crystal & space group & case & method & remark & result & experimental value \\
\hline
LiMgPtPb & F$\bar{4}$3m & - & LAK & - & N(E) within ~0.2 eV of E$_{F}$ 0.256 states/eV per atom; Fermi velocity averaged over the Fermi surface 10.07 10⁵ m/s & - \\
β-boron oxide & Cmc2$_{1}$ & - & PBEsol & - & calculated E$_{gap}$ 8.48 eV & B2O3 (α, hexagonal, P3121): band gap = 9.0 eV \\
La$_{2}$Ir$_{4}$GaSn$_{3}$ & P$\bar{4}$m2 & - & SevenNet-0 (machine-learned potential) & - & lowest optical phonon frequency at Γ (imaginary shown as negative) 24.45 cm⁻¹ & - \\
ordered Pb$_{2}$Bi$_{2}$Se$_{2.5}$Te$_{2.5}$ & Pm & (001) plane strained biaxially by +2.4% & GFN1-xTB (tight binding) & - & volume 28.5 Å³ per atom & - \\
WSSe & P3m1 & - & DD-r2SCANH & - & calculated minimum direct band gap 1.602 eV & WSSe (alloy, P63/mmc): optical gap = 1.77 eV (1 layer, micro-photoluminescence peak) \\
Rb$_{2}$Sn$_{2}$AsBi & P3m1 & - & HSE06 & - & volume 37.4 Å³ per atom & - \\
Ba$_{6}$Pt$_{5}$O$_{15}$ & R32 & - & r²SCAN & - & density 8.297 g/cm3; mean nearest-neighbour distance 2.172 Å; length of lattice vector a 9.905 Å; unit-cell parameter c 14.41 Å; average nearest-neighbor distance at the 6-coordinate Pt site 2.101 Å & - \\
Hg2CdO3 & Cmc21 & - & SevenNet-l3i5 (machine-learned potential) & - & Voigt–Reuss–Hill shear modulus 14.58 GPa; E$_{VRH}$ 41.24 GPa; polycrystalline Poisson's ratio ν (Hill average) 0.415; polycrystalline P-wave velocity 3.374 km s⁻¹; isotropic aggregate V$_{S}$ 1.288 km s⁻¹; Debye temperature Θ$_{D}$ from the average sound velocity 166.9 K & - \\
ordered Sn$_{0.1}$Ge$_{0.3}$Si$_{0.6}$ & Imm2 & - & HSE06 & - & calculated E$_{gap}$ 0.65 eV & - \\
Sr2Se3 & P-1 & - & HSE06 & doubtful & m$_{h}$* (harmonic average over directions) 0.786 m_0 & - \\
SrNbNO$_{2}$ & P4mm & - & HSE06 & - & calculated minimum direct band gap 3.516 eV; total energy with respect to the Ima2 structure 16.96 meV per atom & SrNbNO2 (perovskite, I4/mcm): band gap = 1.8 eV (powder, UV-vis diffuse reflectance spectroscopy) \\
ZrIrSi & Pnma & - & PBEsol & - & N(E) within ~0.4 eV of E$_{F}$ 0.531 states/eV per atom; total energy with respect to the P$\bar{6}$2m structure -38.00 meV per atom & - \\
MgPd$_{4}$Ag$_{4}$ & I4/mmm & (110) plane strained biaxially by +3% & EAM (force field) & - & volume 16.7 Å³ per atom & - \\
CdLaCuAsP & Cm & fixed MgLaCuAsP cell & HSEsol & - & calculated E$_{gap}$ 0.58 eV & - \\
Al5N2PAs2 & Imm2 & - & PBEsol & - & E$_{form}$ -0.64 eV atom⁻¹ & - \\
CuAg$_{5}$As$_{2}$S$_{8}$ & C2 & pressurized to 2 GPa & HSE06 & - & calculated minimum direct band gap 1.676 eV & - \\